Computed values

tetragonal Br1 Cl1 Li6 O2 in P4/mmm, 2:2 superlattice by DFT-r2SCAN => V/N 11.8 Å³ per atom
orthorhombic Al1 Ga1 Hf4 Pt2 in Pmmm, 1:1 superlattice by DFT-r2SCAN => V/N 18.0 Å³ per atom
α-MgSO$_4$ by DFT-PBE => V/N 11.5 Å³ per atom; vs experimental value: volume 11.03 Å³/atom (300 K, diffraction)
rhombohedral Al1 In1 N2 in R$\bar{3}$m by DFT-PBE => V/N 10.7 Å³ per atom
tetragonal Co1 Fe1 Ni1 in I4mm by DFT-PBEsol => V/N 10.7 Å³ per atom
trigonal Cd1 Se1 Te1 Zn1 in P3m1, 1:1 superlattice by Stillinger-Weber (force field) => V/N 28.1 Å³ per atom
tetragonal Ga1 O4 P1 in I$\bar{4}$ by DFT-PBEsol => V/N 15.1 Å³ per atom; vs experimental value: Ga1 O4 P1 (P3121): volume 12.60 Å³/atom (173 K, diffraction)
orthorhombic Bi2 Nb3 P2 Ta1 in Pmm2 by DFT-PBEsol => V/N 19.0 Å³ per atom
Cd3ZnTeSSe2 in Pm, 1 + 1 superlattice by DFT-PBEsol => V/N 27.0 Å³ per atom
monoclinic Ag1 Cu1 Ni1 Sn1 in Pm by DFT-PBEsol => V/N 14.8 Å³ per atom
Fe2CoNiB4 in Pmm2, 1 + 1 superlattice by PET-OMat-S (machine-learned potential) => V/N 7.9 Å³ per atom
NiIr in Pmmm, 3 + 3 superlattice by PET-OMat-S (machine-learned potential) => V/N 12.9 Å³ per atom
trigonal Ga1 In2 N3 in P3m1 by PET-OMAD-S+D3(BJ) (machine-learned potential) => V/N 13.9 Å³ per atom
hexagonal Mn3 Sn1 in P6$_3$/mmc by MACE-MPA-0 (machine-learned potential) => V/N 13.9 Å³ per atom; vs experimental value: volume 15.77 Å³/atom (diffraction)
tetragonal Al6 Au1 Sn1 in P4/mmm, 1:1 superlattice by PET-OMat-S (machine-learned potential) => V/N 18.1 Å³ per atom
TaNbCTe in Imm2 by DFT-PBE => V/N 16.6 Å³ per atom
monoclinic Li2 O3 Se1 in Cc by DFT (LDA) => V/N 10.8 Å³ per atom
trigonal Cr1 Fe1 N2 in P3m1 by DFT-PBE => V/N 10.1 Å³ per atom
cubic Ag1 Li2 Sb1 in Fm$\bar{3}$m by DFT-PBEsol (remark: doubtful: the cell's symmetry or starting geometry may have kept it from a lower structure) => V/N 16.9 Å³ per atom; vs experimental value: Ag1 Li2 Sb1 (F-43m): volume 17.83 Å³/atom (diffraction)
monoclinic Al2 As1 Ga2 N2 P1 in Pm, 3:3 superlattice by DFT-PBEsol => V/N 15.8 Å³ per atom
rhombohedral Li1 Na1 Nb1 O6 Ta1 in R3, 2:2 superlattice by MACE-MPA-0 (machine-learned potential) => V/N 11.8 Å³ per atom
SnTe in R3m by DFT-r2SCAN => V/N 32.6 Å³ per atom; vs experimental value: SnTe (Fm-3m): volume 31.45 Å³/atom (diffraction)
trigonal Cd2 Se1 Te1 in P3m1 by DFT-PBEsol => V/N 30.9 Å³ per atom
tetragonal Fe2 Ni1 Pd1 in P4/mmm by EAM (force field) => V/N 12.5 Å³ per atom
orthorhombic Pd1 Si2 Zr1 in Pmn2$_1$ by PET-OMAD-S (machine-learned potential) => V/N 15.4 Å³ per atom
trigonal Co1 Cu2 Ni4 Pt1 in P3m1, 1:1 superlattice by DFT-PBEsol => V/N 11.5 Å³ per atom
face-centered cubic Cu by DFT-PBE => V/N 12.0 Å³ per atom; vs experimental value: volume 11.81 Å³/atom (diffraction)
fcc Ca in Fm-3m by PET-MAD-S 1.6 (machine-learned potential) => V/N 43.1 Å³ per atom; vs experimental value: volume 43.63 Å³/atom (299 K, diffraction)
CdZnSeS in Pmm2, 3 + 3 superlattice by DFT-PBEsol => V/N 23.8 Å³ per atom
orthorhombic Cd4 S1 Se2 Te1 in Pmmm by DFT (LDA) => V/N 22.5 Å³ per atom
monoclinic La1 Nb1 O8 Sc1 Ta1 in Cm, 2:2 superlattice by DFT-PBEsol => V/N 13.3 Å³ per atom
tetragonal Mo3 Nb1 in P4/mmm by DFT-r2SCAN => V/N 16.3 Å³ per atom